| Compound | Space group | Theory | Remark | Highest-frequency Γ mode without LO–TO splitting [1/cm] | measured |
|---|---|---|---|---|---|
| orthorhombic ordered GaSe0.5S0.5 | Pnma | r2SCAN+rVV10 | without LO-TO splitting | 345 | GaSe0.5S0.5 (alloy, layered hexagonal, P63/mmc): highest zone-centre phonon = 340 cm⁻¹ (Raman spectroscopy) |